First-principles data

BiCl3 (Pmmn) / r²SCAN+D3(BJ) / volume: 28.2 Å³/atom [observed: BiCl3 (Pna21): volume 27.58 Å³/atom (diffraction)]